Computed values

| Crystal | Symmetry | System | Theory | Result | experiment |
|---|---|---|---|---|---|
| MnCo2B4 | Immm | magnetic configuration: parallel | DFT-LDA | highest spin moment of any atom 1.256 μ_B | - |
| zincblende MgTe | - | - | B3PW91 | calculated energy band gap 3.65 eV | band gap = 3.6 eV |